DFT results

LDA predicts that NiS (space group #225) has a V/N of 12 Å³/atom. In the lab, NiS (R3m) shows a volume of 13.96 Å³/atom (diffraction). PET-OMat-S (machine-learned potential) predicts that RbLiCl2 (space group P4/nmm) has a lowest zone-center optical phonon frequency (negative if imaginary) of 36.92 cm^-1. GGA-PBEsol predicts that KInAg2F4 (space group Pm) has an E_f of -1.6 eV atom⁻¹. GGA-PBEsol gives ordered Ga0.4In0.6As0.6Sb0.4 (space group #44) an incompressibility of 53 GPa. r²SCAN gives As6C6Mn2Os (space group #162) an average DOS within approximately ±0.4 eV of the Fermi level of 0.135 states/eV per atom, a spin polarisation of the electronic states near the Fermi level of 84.27 % and a largest single-site spin moment (m_max) of 4.347 Bohr magnetons. GGA-PBEsol predicts that Zn2TeSe (space group Cm) (+1.6% biaxial strain in the (001) plane) (remark: doubtful) has a unit-cell edge length c of 10.72 Å and a maximum first-shell Se–neighbour separation r_max of 2.640 Å. r2SCAN+rVV10 gives AgInTi (space group #194) an average DOS within approximately ±0.2 eV of the Fermi level of 0.884 states/eV per atom. PET-MAD-S 1.6 (machine-learned potential) gives CsRb2Br3 (space group P-3m1) (on the lattice of CsRb2Cl3) a lowest zone-center optical phonon frequency (negative if imaginary) of 56.02 cm^-1. r²SCAN gives FeLuO6Sr2 (space group #225) (remark: not the ground state) a largest single-site spin moment (m_max) of 2.485 Bohr magnetons. HSE gives Ag2InTi3 (space group #123) (remark: doubtful) a total magnetic moment per atom of 0.6 Bohr magnetons per atom. MACE-MPA-0 (machine-learned potential) predicts that AlInMgO4 (space group #160) has an incompressibility of 154 GPa. r²SCAN gives Ba2BeN2 (space group I4/mmm) (+1.5% uniaxial strain along [100]) (remark: without LO-TO splitting) a maximum zone-center phonon frequency (no LO-TO splitting) of 1190 cm^-1.